First-principles data

Compound; Symmetry; System; Theory; Result; experiment
MnTi3O8; C2/m; -; r²SCAN+U; E_f -2.88 eV per atom; -
monoclinic NbLi₂PN₄; #7; -; r2SCAN; "calculated density 3.57 g/cc; E_compound − E_competing phases 65 meV per atom; crystal binding energy relative to isolated atoms 5.00 eV per atom"; -
tetragonal Cd₁₃Tl₂Te₁₆(1 0 0) surface; #115; -; r²SCAN+rVV10; surface energy per unit area 0.40 J m-2; -
tetragonal AlMg₂CuTe₄; #121; -; r²SCAN+rVV10; E_f -0.69 eV per atom; -
AlF3; P4/nmm; -; r2SCAN; "modulus of rigidity (G) 78 GPa; modulus of elasticity 191 GPa"; -
rhombohedral YSrSi₂Te₆; #146; -; r²SCAN+rVV10; E_f -0.79 eV per atom; -
triclinic YLa₃Si₄O₁₃; #2; -; r2SCAN; total magnetic moment per atom 0.00 μB/atom; -
rhombohedral ThBaS₂; #166; -; r2SCAN; calculated band-gap energy 0.00 eV; -
ScTaW2C4; Pnma; -; r²SCAN, from the Fermi surface; ⟨ħω_p⟩ 1.53 eV; -
monoclinic Be₂GeSiN₄; #7; -; HSE06; "calculated E_g (direct) 6.11 eV; calculated E_g (with SOC) 6.07 eV"; -
LaAs; Pm-3m; (211) surface; r²SCAN+rVV10; E_vac − E_F 3.62 eV; -
monoclinic FeMgLaSrO₆; #8; neutral vacant oxygen site, μ_O at the O-rich limit; r²SCAN+rVV10; energy of formation 2.35 eV; -
tetragonal Al₂MgGeN₄; #121; -; HSE06; "calculated E_g (direct) 4.71 eV; calculated E_g (with SOC) 4.70 eV"; -
monoclinic HfTh₃Li₈Te₁₂(0 0 1) surface; #5; slab: large; the study of adsorption in HSE06 (starting from r²SCAN's structures); HSE06 adsorption energy of CO -0.76 eV; -
monoclinic HfAgCsTe₃; #11; -; HSE06; calculated band-gap energy 0.80 eV; -
NbS₃-I; -; -; HSE06+D3; "calculated E_g (direct) 1.30 eV; calculated E_g (with SOC) 0.97 eV; calculated density 4.36 g/cc; E_compound − E_competing phases -44 meV per atom"; "band gap 1.0 eV (photoconduction edge), density 4.143 g/cm³ (distorted ZrSe3 type); NbS3 (type II, P21/m): band gap 0.38 eV (Peierls (CDW) gap 2Δ, below the Peierls transition, resistivity)"
monoclinic SnBeZnSiN₄(0 1 0) surface; #7; -; r2SCAN; VBM depth below vacuum 5.13 eV; -
orthorhombic Ta₂LiN₃; #59; -; r2SCAN; E_f -1.35 eV per atom; -
δ-Ni₃Nb; -; -; r2SCAN; bulk modulus B 231 GPa; -
orthorhombic LiRbO(1 0 0) surface; #62; -; HSE06, as a correction to r²SCAN; "electron affinity χ calculated with HSE06 -0.41 eV; HSE06 ionization potential of the most stable surface 2.87 eV"; -
CsSc3Te5; C2/m; -; r²SCAN+rVV10; modulus of elasticity 49 GPa; -
rhombohedral Zn₆CdO₇; #146; ion: Cu, by: interstitial, directions: 1; HSE06 (on a learned potential's structures, which DFT didn't relax again where its forces were small, with any size correction from that potential's own relaxations, and in HSE06's lattice); E_m (Cu_i, lowest-barrier path, HSE06) 0.87 eV; -
monoclinic V₅PtNa₁₈Cl₃₆; #3; -; HSE06; "calculated density 2.30 g/cc; E_compound − E_competing phases 26 meV per atom"; -
triclinic CaTlCsSi₄O₁₀; #2; -; HSE06; calculated E_g (direct) 5.27 eV; -